Simulation summary

r2SCAN run on triclinic AlSc₂La₃O₉ [P-1] finished: net magnetization = 0.0 μB/atom
r2SCAN run on tetragonal InScN [P4/nmm] finished: ρ_calc = 5.69 g/cm³, formation energy with respect to competing phases = 221 meV atom⁻¹, E_coh = 4.97 eV/atom, total density of states (TDOS) at EF = 0.23 per eV per atom
r2SCAN run on trigonal TiCr₂CN₂ [P-3m1] finished: formation energy = -0.9 eV/atom
r2SCAN run on ZnGaN2 [R-3m] finished: theoretical electronic band gap = 0.0 eV
HSE06 run on triclinic Cu₂₉MgO₄₀As₄ [P-1] finished: theoretical electronic band gap = 2.0 eV
r²SCAN+rVV10 run on Ca3Pm3TlGeN2 [R-3m], (10-14) surface finished: surface formation energy = 1.2 J/m2
r²SCAN+U run on Fe4In2O9 [R-3c] finished: G = 75 GPa, tensile modulus = 198 GPa
HSE06 run on tetragonal ZnYAsO [P4/nmm] finished: theoretical min. direct gap = 1.81 eV, ρ_calc = 5.89 g/cm³; vs lab value: band gap 1.9 eV (optical)
r2SCAN run on monoclinic Fe₃WP₂ [P2₁/m] finished: largest site-resolved magnetic moment = 2.79 μB, saturation magnetisation μ_0M_s = 0.00 T, modulus of the electron spin polarization P(EF) = 0.00 %, energetic preference for ferromagnetism over the lowest-lying alternative ordering = -14.3 meV per magnetic atom
r2SCAN run on triclinic MnSr₂OS₃ [P1] finished: theoretical electronic band gap = 2.2 eV
PBEsol run on hexagonal CrTb₃Nd₃SbTe [P-6] (remark: 4f moments left out) finished: largest site-resolved magnetic moment = 2.30 μB, saturation magnetisation μ_0M_s = 0.00 T, modulus of the electron spin polarization P(EF) = 0.00 %, energetic preference for ferromagnetism over the lowest-lying alternative ordering = -31 meV per magnetic atom
the learned potential PET-MAD, at its own relaxed structure and not DFT's run on monoclinic PtCa₂P₄ [P2₁/c] finished: V0 (MLIP-relaxed structure) = 20.49 Å³ per atom, formation energy ΔEf with structures relaxed and evaluated by a machine-learned interatomic potential = -1.032 eV/atom, energy relative to competing phases from a machine-learning potential at its own optimized geometries = 32 meV atom⁻¹
r²SCAN+U run on orthorhombic NiY₂SiO₆ [Pca2₁] finished: largest site-resolved magnetic moment = 1.65 μB, saturation magnetisation μ_0M_s = 0.00 T, energetic preference for ferromagnetism over the lowest-lying alternative ordering = -10 meV per magnetic atom
PBEsol run on orthorhombic Fe₄YSi₂ [Pnnm] finished: formation energy = -0.5 eV/atom
r²SCAN+U run on orthorhombic copper(II) gallate (CuGa₂O₄) [Imma] (remark: the magnetic order is undecided) finished: net magnetization = 0.0 μB/atom
r2SCAN run on monoclinic Cu₅YO₄ [P2/c] finished: net magnetization = 0.0 μB/atom
r2SCAN run on Tl4TiO4 [P4/mbm] finished: average volume per atom = 24 Å³ per atom
r²SCAN+rVV10 run on BiMnRhSe4 [R3m] finished: formation energy = -0.5 eV/atom
r2SCAN run on Li4MoO5 [P-1], (001) surface (remark: may be polar) finished: surface formation energy = 0.9 J/m2
r²SCAN+U run on tetragonal Ti₂Sr₂AsF₅ [P4/nmm] finished: formation energy = -3.1 eV/atom
r2SCAN run on tetragonal AlCo₄MoTi₂ [P4/mmm] finished: net magnetization = 0.6 μB/atom
r2SCAN run on trigonal Ni₃NaTe₂O₁₂ [P-3] (remark: the magnetic order is undecided) finished: largest site-resolved magnetic moment = 1.85 μB, saturation magnetisation μ_0M_s = 0.18 T, modulus of the electron spin polarization P(EF) = 100 %, energetic preference for ferromagnetism over the lowest-lying alternative ordering = 2 meV per magnetic atom
r2SCAN run on orthorhombic MnMoSi [Pnma] finished: formation energy = -0.4 eV/atom
r2SCAN run on V4CrGa3 [P4/mmm] finished: net magnetization = 0.0 μB/atom